## Na2ZnHfO4 (#12), substitutional La impurity at the Hf site, 16.7% La
B3LYP results
theoretical gap between filled and empty levels: 0.000 eV

## Bi2FeAlO6 (R3), Pb substituting for Bi (site 2 of 2), 1 in 6
TPSS results
net spin moment of the cell: 14 μB
largest spin moment on one atom: 3.977 μB

## ilmenite TiFeO3 (R-3), (0001) surface, 9.2 Å film
r2SCAN results
net magnetic moment: 0.80 μB per atom

## La3NbO7 (#63)
PBE0@PBE results
theoretical band gap: 5.53 eV
experiment: La3NbO7 (phase not stated): band gap 3.9 eV (powder)

## NbWS2Se2 (#6)
PBEsol results
density of states within about 0.2 eV of the Fermi level: 0.395 states/eV per atom

## Cd2SeTe (#115), substitutional P impurity at the Te site, under -2.4% of biaxial strain in the (001) plane, 1 in 8
PBEsol results
lattice constant a: 4.351 Å
lattice constant c: 6.388 Å
mean distance from the doped site to its 4 nearest neighbours: 2.486 Å
change in volume per atom: -1.384 %

## Ti2HfMoC4 (#10), neutral antisite Hf on the Mo sublattice, 32-atom cell, from the pure elements
MACE-MPA-0 (machine-learned potential) results
formation energy: -1.78 eV

## β-Si3N4 (P63/m), (0001) surface, 7.3 Å film
PBEsol results
electron affinity: 3.88 eV
experiment: Si3N4 (amorphous): electron affinity 2 eV

## InGa5Al2N8 (I-4m2), neutral Al-on-Ga antisite (site 1 of 2), 32-atom cell, from the pure elements
SevenNet-l3i5+D3(BJ) (machine-learned potential) results
formation energy: -1.82 eV

## MnCoSeTe(11-20) (#156), 8.0 Å film
PBE results
remark: doubtful
surface energy: 0.34 J/m²

## Hf3Nb5N8 (#25), substitutional As impurity at the N site (site 2 of 4), 1 in 16
PBE results
density of states within about 0.4 eV of the Fermi level: 0.317 states/eV per atom

## MgSnGe4O6 (Pmm2)
rVV10 results
formation energy: -1.46 eV per atom

## 4H-silicon carbide (#186), neutral C vacancy (site 2 of 2), 72-atom cell
PBEsol results
remark: doubtful: the moment doesn't fit the electron count, so bands are partly filled on this k-mesh
net spin moment of the cell: 1.222 μB
largest spin moment on one atom: 0.048 μB

## YBi2SbS6 (#8), two-dimensional structure, 2 layers
PBE+D3(BJ) results
cleavage energy: 0.34 J/m²

## Pb3Bi2Sb4Te12, two-dimensional structure
HSE06 results
theoretical band gap: 1.23 eV

## W2Se3Te (#12)
PET-MAD-S 1.6+D3(BJ) (machine-learned potential) results
formation energy: -0.48 eV per atom

## TiWRu2(110) (#123), 8.4 Å film
LDA results
theoretical band gap: 0.00 eV

## chalcostibite copper antimony disulfide(100), 9.0 Å film
PBE results
remark: doubtful: it includes the strain energy of another functional's geometry
surface energy: 0.39 J/m²

## MnP-type NiSi (Pnma), (100) surface, 10.4 Å film
PBE results
density of states within about 0.2 eV of the Fermi level: 0.400 states/eV per atom

## Zr3C2 (#167), substitutional N impurity at the C site, 6.25% N
r²SCAN+rVV10 results
density of states within about 0.4 eV of the Fermi level: 0.570 states/eV per atom

## Hf2Nb3WN6 (P3m1), Zr substituting for W, 1 in 4
r2SCAN results
remark: doubtful: it includes the strain energy of another functional's geometry
substitution energy: -4.77 eV

## NbMoIr2Si2 (Pmc21)
SevenNet-l3i5 (machine-learned potential) results
shear modulus (Hill average): 63.90 GPa
Young's modulus (Hill average): 174.9 GPa
highest zone-centre vibration of the computed cell: 417.2 cm⁻¹
Poisson's ratio (Hill average): 0.368
longitudinal speed of sound in a polycrystal: 5.104 km/s
transverse speed of sound in a polycrystal: 2.331 km/s

## Sn3CGe2 (#156)
PBE+rVV10L results
remark: doubtful: it includes the strain energy of another functional's geometry
formation energy: 0.47 eV per atom

## tetragonal yttrium dicarbide(100) (#139), 5.4 Å film
LDA results
density of states within about 0.2 eV of the Fermi level: 0.360 states/eV per atom

## argutite (germania), (001)-oriented surface, 4.3 Å film
PBE+rVV10L results
electron affinity: 6.30 eV

## Cd4HgTe5(100) (#44), 6.9 Å film
PBE results
theoretical band gap: 1.43 eV
experiment: bulk Cd4HgTe5 (alloy, F-43m): band gap 1.05 eV (300 K, optical transmission)

## NiFeSb (#160), neutral Sb vacancy, 24-atom cell, from the pure elements
r²SCAN+rVV10 results
remark: doubtful: it includes the strain energy of another functional's geometry
formation energy: 3.86 eV

## Si2CGe (#156)
PBEsol results
lattice constant a: 3.412 Å
lattice constant c: 5.976 Å
density: 3.882 g/cm³
mean distance to the nearest neighbour: 2.036 Å
shortest distance between two atoms: 1.910 Å

## 2H-tungsten ditelluride (#194), neutral interstitial Li atom, under -1.5% of biaxial strain in the (0001) plane, 24-atom cell
rev-vdW-DF2 results
theoretical widest gap near the Fermi level: 0.535 eV
theoretical gap between filled and empty levels: 0.000 eV
experiment: WTe2 (1T' monolayer, Pmn21): band gap 0.06 eV (monolayer, film, doped, ARPES)

## LiBiF6 (lithium hexafluorobismuthate) (#148), neutral Li vacancy, 32-atom cell, from the pure elements
SevenNet-0 (machine-learned potential) results
formation energy: 6.55 eV

## Ga2AlAs2Sb(11-20) (#156), 4.1 Å film
r2SCAN results
mean distance to the nearest neighbour: 2.431 Å
distance between the film's outermost nuclei: 2.934 Å
shortest distance between two atoms: 2.389 Å

## Ga3AlSb4(010) (#8), 6.5 Å film
PBEsol results
mean distance to the nearest neighbour: 2.651 Å
distance between the film's outermost nuclei: 4.889 Å
shortest distance between two atoms: 2.635 Å